First-principles data

Q: What does DFT-HSE06 give for a (001) slab of Au-Ag-Zn compound Au5Ag6Zn [Immm] (18.1 Å thick layer) (remark: doubtful: it includes the strain energy of another functional's geometry)?
A: The surface energy per unit area is 0.89 J/m^2.

Q: What does DFT-r2SCAN give for L12 Au3Cu?
A: The volume is 16.1 Å3/atom.
In the lab, it shows a volume of 15.58 Å³/atom (diffraction).

Q: What does DFT-PBEsol give for NiNbGe2 (nickel niobium germanide) [P4/nmm]?
A: The unit cell dimension a is 3.652 angstrom and the lattice parameter c is 8.734 angstrom.

Q: What does DFT-r2SCAN give for the (311) surface of CrIr3 [Pm-3m] (3.4 Å film) (remark: doubtful)?
A: The average nearest-neighbor distance is 2.528 angstrom, the slab thickness d between the centres of the outermost atoms is 2.238 angstrom and the smallest interatomic separation is 2.503 angstrom.

Task: estimate the PET-MAD-S 1.6 (machine-learned potential) result for a neutral Se-on-S antisite (SeS) in Mg3CdS2Se2 [Cmm2] (32-atom host supercell, chemical potentials taken from the elemental phases).
Answer: E_f 0.34 eV

Task: estimate the DFT-r2SCAN result for the Au-Ag-In compound AuAgIn [I4mm] (remark: doubtful).
Answer: average band velocity magnitude at E_F 12.50 10⁵ m/s

Task: estimate the DFT-PBEsol result for the (100) surface of CaO2 [Pna21] (14.0 Å film).
Answer: surface energy per unit area 1.20 J/m^2

Task: estimate the DFT-HSE06 result for a (001) slab of TlFeBr4 (thallium iron bromide) [Pnna] (15.2 Å thick layer) (remark: not the ground state).
Answer: highest spin magnetic moment among all atomic sites 4.003 μB

Task: estimate the DFT-HSE06 result for a Si-for-B substitution (SiB) (next to 4 N) in B5N4As [Imm2] (site fraction 1/25) (remark: doubtful: the cell isn't fully relaxed).
Answer: electronic density of states near the Fermi level (within about 0.4 eV) 0.038 states/eV per atom

Task: estimate the HSEsol+SOC result for a (11-20) slab of Zn2InSb2 (zinc indium antimonide) [P-3m1] (8.6 Å thick layer).
Answer: calculated band gap 0.00 eV

Q: What does DFT-r2SCAN give for a neutral W-on-Ta antisite (next to 9 Ta and 5 W) in Ta4W3 [I4/mmm] (35-atom cell, W-rich)?
A: The E_f is -0.25 eV.

Task: estimate the DFT (LDA) result for the Ti-Pd-In compound Ti2Pd2In [P4/mbm].
Answer: electronic density of states near the Fermi level (within about 0.2 eV) 0.874 states/eV per atom

Q: What does DFT-HSE06 give for Cr2Ga2SeS5 [Cm]?
A: The highest spin magnetic moment among all atomic sites is 3.089 μB.

Q: What does DFT-HSE06 give for the neutral Sn vacancy (VSn) in CsSnSb (cesium tin antimonide) [C2/m] (36 atoms per supercell)?
A: The electronic density of states near the Fermi level (within about 0.4 eV) is 0.228 states/eV per atom.

Task: estimate the DFT-PBEsol result for Bi substituting for P in Rh3P2 [C222] (1 in 12) (remark: doubtful: it relaxed to a cell whose proportions differ from the given one's by over 8%).
Answer: electronic density of states near the Fermi level (within about 0.4 eV) 0.423 states/eV per atom

Task: estimate the PBEsol+DMFT result for Co5PdCu2O2 (cobalt palladium copper oxide) [I4/mmm].
Answer: maximum long-time d-shell magnetic moment in the paramagnetic phase 1.166 μB, largest instantaneous d-shell magnetic moment 1.649 μB and quasiparticle mass renormalization 5.005

Task: estimate the SevenNet-l3i5 (machine-learned potential) result for Cs2TeCl4Br2 [I4/mmm].
Answer: formation enthalpy -1.31 eV/atom

Q: What does DFT-PBEsol give for Si substituting for P in KPO2F2 [Pnma] (1 in 4)?
A: The net spin magnetic moment per cell is 1 μB and the highest spin magnetic moment among all atomic sites is 0.393 μB.

Q: What does MVS give for a sheet of NbS2Br2 [C2/m] (2 layers)?
A: The calculated band gap is 1.86 eV.

Q: What does BLYP give for a neutral Au-on-K antisite in KNaAu2Se2 [Amm2] (24-atom cell, from the pure elements) (remark: doubtful: it includes the strain energy of another functional's geometry)?
A: The E_f is 1.99 eV.

Task: estimate the DFT (LDA) result for the neutral Ca vacancy (VCa) in Ca2IrO4 (calcium iridium oxide) [Cmmm] (28-atom host supercell, chemical potentials taken from the elemental phases) (remark: doubtful: it includes the strain energy of another functional's geometry).
Answer: E_f 6.50 eV

Task: estimate the DFT-HSE06 result for a (10-10) slab of LiInSe2 (lithium indium selenide) [R-3m] (5.6 Å thick layer).
Answer: CBM depth below vacuum 3.81 eV

Q: What does DFT-r2SCAN give for a (110) slab of LiGaO2 (lithium gallium oxide) [I-42d] (6.3 Å thick layer)?
A: The surface energy per unit area is 1.42 J/m^2.

Task: estimate the MGGAC result for a Ge-for-Si substitution (GeSi) (site 4 of 4) in Sr5Ca3Si4 (strontium calcium silicide) [Pm] (site fraction 1/8).
Answer: calculated widest gap in the density of states around E_F 0.984 eV and calculated energy gap between occupied and unoccupied states 0.984 eV

Task: estimate the N12 result for Th2Ge (thorium germanide) [I4/mcm].
Answer: electronic density of states near the Fermi level (within about 0.2 eV) 0.750 states/eV per atom

Q: What does EAM (force field) give for the (11-20) surface of NiCu2Al [R3m] (3.9 Å film)?
A: The surface energy per unit area is 1.65 J/m^2.

Q: What does DFT-PBEsol give for SrSnSe3 (strontium tin selenide) [C2]?
A: The volume is 30.6 Å3/atom.

Q: What does mTASK give for KRbReBr6 [F-43m] (remark: not the ground state)?
A: The m_h* (harmonic average over directions) is 2.036 mₑ and the highest spin magnetic moment among all atomic sites is 2.845 μB.

Q: What does DFT-r2SCAN give for a (110) slab of Ru-Ir-Co compound RuIr4Co3 [P4/mmm] (7.5 Å thick layer) (remark: doubtful)?
A: The average nearest-neighbor distance is 2.540 angstrom, the slab thickness d between the centres of the outermost atoms is 5.596 angstrom and the smallest interatomic separation is 2.526 angstrom.

Q: What does DFT-PBEsol give for a (11-20) slab of KIrSe2 (potassium iridium selenide) [R-3m] (5.8 Å thick layer)?
A: The electron work function is 3.44 eV.

Q: What does DFT-r2SCAN give for a W-for-Cr substitution (WCr) in Cr-Fe-Ir compound CrFeIr2 [Pmm2] (site fraction 1/8) (remark: doubtful)?
A: The unit cell dimension a is 2.782 angstrom, the b-axis length is 4.263 angstrom, the lattice parameter c is 4.547 angstrom, the average distance from the impurity site to the 12 nearest atoms is 2.685 angstrom and the ΔV/V (per-atom volumes) is 8.152 %.

Q: What does WC give for a Pb-for-Al substitution (PbAl) (site 1 of 3) in Sr-Mg-Au-Al compound Sr2MgAu3Al4 [C222] (site fraction 1/12) (remark: doubtful: it includes the strain energy of another functional's geometry)?
A: The ΔE_sub is 1.02 eV.